Calculated properties

tetragonal Cu3ScAl2SiSe8 in P-4, tetragonal by r²SCAN -> energy relative to the composition-weighted average of Cu3Sc3SiSe8 and Cu3Al3SiSe8 in their P-4 forms 5.950 meV per atom
orthorhombic PtSi2 (110) surface in Pnnm, orthorhombic, slab thickness = 12.3 Å by TM -> calculated energy gap 0.00 eV
Be2HgZnSe4 in Cm by CHGNet 0.3.0 (machine-learned potential) -> volume 21.4 A^3/atom
tetragonal HfTiIr2Co2Zn2 in P-4m2, tetragonal, neutral vacancy on the Ir sublattice (VIr), 32-atom cell, chemical potentials of the pure elements by N12 (remark: doubtful: it includes the strain energy of another functional's geometry) -> defect formation energy 2.38 eV
hexagonal VNi6Ge6 (10-11) surface in P6/mmm, hexagonal, slab thickness = 3.8 Å by PBEsol -> work function φ 4.65 eV
orthorhombic Ti2GaSi3 in Amm2, orthorhombic by r²SCAN -> average DOS within approximately ±0.2 eV of the Fermi level 0.311 states/eV per atom
CdGeO3 perovskite in Pnma by MACE-MPA-0 (machine-learned potential) -> volume 10.8 A^3/atom [lab value: CdGeO3 (C2/c): volume 12.98 Å³/atom (diffraction)]
trigonal ScFe8Al3 in P3m1, trigonal, Ga on the Al site (GaAl) (next to 4 Al and 12 Fe), substitution level 1/9 by r²SCAN -> average DOS within approximately ±0.4 eV of the Fermi level 0.663 states/eV per atom, degree of spin polarisation around EF -31.38 %, cell spin magnetic moment 54.77 μ_B, maximum atom-resolved spin moment 2.570 μ_B
orthorhombic silicon diarsenide, 2D form, thickness of 3 layers by TASK -> EA 3.45 eV
B1 neptunium monoselenide (001) surface, slab thickness = 11.4 Å by LDA+SOC -> work function φ 3.28 eV
cubic NbMnCoGa in F-43m, cubic by MACE-MPA-0 (machine-learned potential) -> lowest ω_opt(Γ) (< 0 if imaginary) 204.2 cm^-1
Bi5Sb7 in Cm, (010) surface, 6.6 Å film by r²SCAN -> E_vac − E_VBM 4.70 eV
delta-Al3Ni2 in P-3m1, trigonal by r²SCAN -> a-axis lattice constant 3.996 Å, cell parameter along the c axis 4.875 Å [lab value: a = 4.03, c = 4.89 Å (D5_13)]
monoclinic Sc8FeCu2 (110) surface in C2/m, monoclinic, slab thickness = 13.4 Å by r²SCAN -> surface formation energy 1.52 J m-2
Sn5Te6 in C2/m by HSE06 -> calculated energy gap 0.00 eV
LaIrAl in P-62m, (10-10) surface, 12.2 Å film by PET-OMat-S (machine-learned potential) -> surface formation energy 0.98 J m-2
alpha-Ga2O3 in R-3c, Ta substituting for Ga, 1 in 16 by N12 (remark: doubtful: the moment doesn't fit the electron count, so bands are partly filled on this k-mesh) -> calculated largest Eg near the Fermi energy 2.952 eV, calculated HOMO-LUMO gap 0.000 eV [lab value: undoped Ga2O3 (α, corundum, R-3c): band gap 5.1 eV]
Ge2Si13As in P1, middle pair by PBEsol (remark: doubtful) -> pair interaction energy E_int (negative values indicate attraction) -0.004 eV
A15 Cr3Rh in Pm-3n by LDA (VWN) -> calculated energy gap 0.00 eV [lab value: band gap 0 eV (A15, a metal, no gap)]
tetragonal Pd7InSb2 (100) surface in I4/mmm, tetragonal, slab thickness = 8.0 Å by PET-MAD-S 1.6 (machine-learned potential) -> surface formation energy 1.17 J m-2
TeO3 in R-3c, Ru substituting for Te, 1 in 8 by LDA (remark: doubtful: it includes the strain energy of another functional's geometry) -> substitution energy E_sub 1.48 eV
cubic NaLi2Sb in Fm-3m, cubic, neutral vacancy on the Sb sublattice (VSb), supercell of 32 atoms by HSE06 (remark: doubtful) -> calculated largest Eg near the Fermi energy 0.308 eV, cell spin magnetic moment 1 μ_B
spinel cadmium aluminate by PBEsol+D3 (remark: doubtful: it includes the strain energy of another functional's geometry) -> formation energy from the elements -2.56 eV/atom [lab value: formation enthalpy -1917 kJ/mol (298 K, Kubaschewski's thermochemical tables)]
tetragonal Ta2Mn (001) surface in I4/mmm, tetragonal, slab thickness = 4.8 Å by HSE03 -> calculated energy gap 0.00 eV
orthorhombic Si6C5Ge in C222, orthorhombic, neutral vacancy on the Si sublattice (VSi) (3-fold site), 48-atom cell, chemical potentials of the pure elements by HSE06 (remark: doubtful: the cell isn't fully relaxed) -> defect formation energy 1.29 eV
tetragonal Mn2Ga3 in P4/m, tetragonal, Zn on the Ga site (ZnGa) (next to 8 Ga and 4 Mn), substitution level 1/18 by PBEsol -> average DOS within approximately ±0.4 eV of the Fermi level 0.533 states/eV per atom, degree of spin polarisation around EF -13.93 %, cell spin magnetic moment 28.84 μ_B, maximum atom-resolved spin moment 2.500 μ_B
tetragonal Ti10TaNbSb4 in I-42m, tetragonal by LDA (remark: doubtful: it includes the strain energy of another functional's geometry) -> formation energy from the elements -0.38 eV/atom
hexagonal Ti4AlC3 in P6_3/mmc, hexagonal, B on the C site (BC) (site 1 of 2), doped with 16.7% boron by AM05 -> average DOS within approximately ±0.4 eV of the Fermi level 0.387 states/eV per atom
trigonal CoNiCu4 (11-20) surface in P3m1, trigonal, slab thickness = 5.0 Å by AM05 -> calculated energy gap 0.00 eV
tetragonal La2Cu4GeSb3 in P-4m2, tetragonal by r²SCAN -> a-axis lattice constant 4.482 Å, cell parameter along the c axis 10.43 Å, volumetric mass density 7.691 g/cc, average nearest-neighbor distance 2.741 Å, mean interatomic distance between antimony and its 4 nearest neighbouring atoms 2.604 Å
monoclinic Re3S3Se2Te in Cm, monoclinic by rev-vdW-DF2 -> formation energy from the elements -0.25 eV/atom
orthorhombic SnGe in Pmma, orthorhombic by r²SCAN -> a-axis lattice constant 4.312 Å, length of lattice vector b 4.337 Å, cell parameter along the c axis 6.172 Å, volumetric mass density 5.505 g/cc, average nearest-neighbor distance 2.599 Å, minimum pair distance r_min (H atoms omitted) 2.544 Å